DFT results

With GGA-PBEsol, we obtain for Pb2SnZnTe4 (P4/mmm) (at 4 GPa) an atomic volume of 28.1 Å³/atom.
Calculations on triclinic C$_4$H$_{15}$B$_{11}$Br$_6$Pb (P$\bar{1}$, triclinic) with rVV10 yield an atomic volume of 13.5 Å³/atom.
With LC-ωPBE, we obtain for Mg3Zn3S4Te2 (P3m1) an atomic volume of 23.4 Å³/atom.
With SevenNet-l3i5 (machine-learned potential), we obtain for RbAsBr4 (No. 5) an atomic volume of 41.9 Å³/atom.
Calculations on orthorhombic Au$_6$Sn$_2$Bi$_3$Sb (Amm2, orthorhombic) (+0.8% uniaxial strain along [001]) with HSE yield an atomic volume of 24.6 Å³/atom.
With SevenNet-0 (machine-learned potential), we obtain for orthorhombic Ag$_3$TeF$_8$ (C222, orthorhombic) an atomic volume of 19.7 Å³/atom.
Calculations on trigonal V$_2$Re$_7$ (P$\bar{3}$m1, trigonal) with GGA-PBEsol yield an atomic volume of 14.2 Å³/atom.
With GGA-PBEsol, we obtain for orthorhombic FePtPd$_3$Ni$_3$ (Pmm2, orthorhombic) an atomic volume of 12.8 Å³/atom.
With GGA-PBEsol, we obtain for orthorhombic YBO$_2$Se (Cmc2$_1$, orthorhombic) an atomic volume of 19.1 Å³/atom.
With r2SCAN+rVV10, we obtain for monoclinic HfWSe$_4$ (P2/m, monoclinic) an atomic volume of 22.5 Å³/atom.
With GGA-PBEsol, we obtain for monoclinic Li$_2$HgSiSe$_3$Te (Cm, monoclinic) an atomic volume of 25.0 Å³/atom.
With GGA-PBEsol, we obtain for monoclinic Y$_3$ScPt$_4$Ag$_4$ (Cm, monoclinic) (+1.2% uniaxial strain along [100]) an atomic volume of 19.3 Å³/atom.
Calculations on orthorhombic PdCoCu$_4$ (Pmmm, orthorhombic) with EAM (force field) yield an atomic volume of 12.3 Å³/atom.
With r²SCAN, we obtain for hexagonal Y$_6$CoBiSb (P$\bar{6}$, hexagonal) (+2% biaxial strain in the (10-10) plane) an atomic volume of 28.0 Å³/atom.
Calculations on tetragonal Mn$_3$Ta$_5$ (P4/mmm, tetragonal) with r²SCAN yield an atomic volume of 15.2 Å³/atom.
Calculations on monoclinic C$_5$FeO$_5$ (C2/c, monoclinic) with HSE06+D3 yield an atomic volume of 15.9 Å³/atom. As measured, it has a volume of 16.01 Å³/atom (diffraction).